With sX-LDA, we obtain for C22H10Cl4N2 (P-1) (at 6 GPa) a calculated band gap of 1.5 eV.
Calculations on monoclinic C$_6$H$_6$N$_2$O$_4$S (Cc, No. 9) (+0.75% shear strain between [001] and [010]) with HSE06+D3 (remark: doubtful) yield a hole mass (harmonic mean over directions) of 2.862 m_e.
Calculations on Bi2Ta2O7 (Fd-3m) (on the lattice of Bi2Ir2O7) with r²SCAN yield a mean distance to the nearest neighbour of 2.080 Å and a mean distance from the Ta site to its 6 nearest neighbours of 2.019 Å.
Calculations on orthorhombic W$_2$B$_3$ (Imm2, No. 44) (+0.5% biaxial strain in the (100) plane) with r²SCAN yield a volume of 10 Å³/atom.
Calculations on PtPdTe3Se (P3m1) with HSE12s yield a calculated band gap of 0.0 eV.
With PET-MAD-S 1.6+D3(BJ) (machine-learned potential), we obtain for tetragonal carbon dioxide (CO$_2$) (P4$_2$/mnm, No. 136) (at 1.5 GPa) a lowest optical phonon at the zone centre (negative if imaginary) of 120.5 cm⁻¹.
Calculations on trirutile-type nickel tantalate with PBE0 yield a calculated band gap of 5.1 eV.
With HSE06, we obtain for Mn6Te5S (R3) a calculated band gap of 1.7 eV.
Calculations on orthorhombic RuSb$_4$ (C222$_1$, No. 20) with r²SCAN+D3(BJ) yield a hole mass (harmonic mean over directions) of 0.741 m_e.
Calculations on orthorhombic Ir$_3$RuO$_8$ (Immm, No. 71) with PET-MAD-S 1.6 (machine-learned potential) yield a volume of 11 Å³/atom.
Calculations on Cr3Sn (Pm-3n) with SevenNet-0 (machine-learned potential) yield a bulk modulus of 223 GPa.
With sX-LDA, we obtain for tetragonal CaSbNO$_2$ (I4/mcm, No. 140) a calculated smallest direct gap of 1.243 eV.
With HSE06+BSE, we obtain for rhombohedral perovskite lanthanum gallate (+1.8% shear strain between [0001] and [1-100]) a refractive index at 589 nm with excitons of 2.179.
With PBEsol, we obtain for tetragonal Pt$_4$Ni$_3$Sn (I4/mmm, No. 139) (spins alternating (110) planes) a magnetic moment of 0.0 μB/atom.
With PET-MAD-S 1.6 (machine-learned potential), we obtain for δ-MoN (P63mc) (at 10 GPa) a volume of 10 Å³/atom. In experiments on MoN (P63mc) at ambient pressure, the volume is 10.01 Å³/atom (diffraction).
Calculations on tetragonal Fe$_4$IrCoSi$_2$ (P-4m2, No. 115) with LDA yield a magnetic moment of 1.1 μB/atom.
Calculations on orthorhombic FeIrSe$_3$ (Cmc2$_1$, No. 36) (on the lattice of FeCoSe3) with r²SCAN yield a density of states within about 0.2 eV of the Fermi level of 0.318 states/eV per atom.
With RPA@r²SCAN, we obtain for Rb2TlAs (Amm2) a formation energy of -0.4 eV/atom.
Calculations on orthorhombic Li$_3$AgI$_4$ (Amm2, No. 38) with PBEsol yield a hole mass (harmonic mean over directions) of 0.770 m_e, a shear modulus (Hill average) of 5.03 GPa, a Young's modulus (Hill average) of 13.85 GPa, a Poisson's ratio (Hill average) of 0.376 and a longitudinal speed of sound in a polycrystal of 2.485 km/s.
With r²SCAN+D3(BJ), we obtain for rhombohedral Ag$_2$SnCl$_6$ (R-3, No. 148) a bulk modulus of 20 GPa.
Calculations on monoclinic Sr$_3$CaO$_{12}$ (C2, No. 5) with SevenNet-l3i5 (machine-learned potential) (remark: doubtful: it relaxed to a cell whose proportions differ from the given one's by over 8%) yield a volume of 15 Å³/atom.
Calculations on monoclinic MgSn$_2$Cl$_6$ (C2/m, No. 12) with rVV10 (remark: without LO-TO splitting) yield a highest zone-center phonon of 322 cm-1.
Calculations on tetragonal In$_4$GaAs$_5$ (I-4, No. 82) with PBEsol (remark: without LO-TO splitting) yield a highest zone-center phonon of 240 cm-1. Experiment gives In0.8Ga0.2As (alloy, F-43m) a highest zone-centre phonon of 250 cm⁻¹ (far-infrared reflectivity).
With LDA, we obtain for tetragonal Au$_2$CuSn (P4/mmm, No. 123) a formation energy of 0.0 eV/atom.
With HSE06, we obtain for beta-cristobalite SiO2 (I-42d) (+6.75% shear strain between [100] and [001]) a calculated band gap of 7.4 eV. When unstrained SiO2 (quartz, P3121) is measured, the band gap is 9.0 eV (approximate).
Calculations on rhombohedral FeIn$_2$SnO$_6$ (R3, No. 146) with SevenNet-l3i5 (machine-learned potential) yield a shear modulus (Hill average) of 45.42 GPa, a Young's modulus (Hill average) of 122.6 GPa, an elastic constant C11 of 226.3 GPa, an elastic constant C12 of 126.5 GPa, an elastic constant C13 of 91.50 GPa and an elastic constant C33 of 172.2 GPa.
With TASK, we obtain for tetragonal oxygen (O) (P4$_2$/mnm, No. 136) (at 1.5 GPa) a largest spin moment on one atom of 0.841 μB.
Calculations on trigonal CdHg$_5$Te$_6$ (P3m1, No. 156) with HSE12s yield a calculated smallest direct gap of 0.165 eV.
Calculations on LiCu3ZrTe4 (P-43m) with PET-OMat-S (machine-learned potential) yield a shear modulus (Hill average) of 12.17 GPa, a Young's modulus (Hill average) of 32.94 GPa, an elastic constant C11 of 58.56 GPa, an elastic constant C12 of 26.77 GPa, an elastic constant C44 of 10.17 GPa and a Poisson's ratio (Hill average) of 0.353.
Calculations on cubic ScNbCo$_4$ (F-43m, No. 216) with AM05 yield a density of states within about 0.2 eV of the Fermi level of 1.297 states/eV per atom.
With r²SCAN, we obtain for rhombohedral NiAgCu$_5$ (R3m, No. 160) (-1% biaxial strain in the (0001) plane) a lattice constant a of 2.573 Å, a lattice constant c of 44.16 Å, a density of 9.531 g/cm³, a mean distance to the nearest neighbour of 2.514 Å, a shortest distance from Ni to its first shell of neighbours of 2.472 Å and a longest distance from Ni to its first shell of neighbours of 2.715 Å.
Calculations on tetragonal HfNi$_5$As (P4/mmm, No. 123) with HSE06 yield a density of states within about 0.2 eV of the Fermi level of 0.298 states/eV per atom.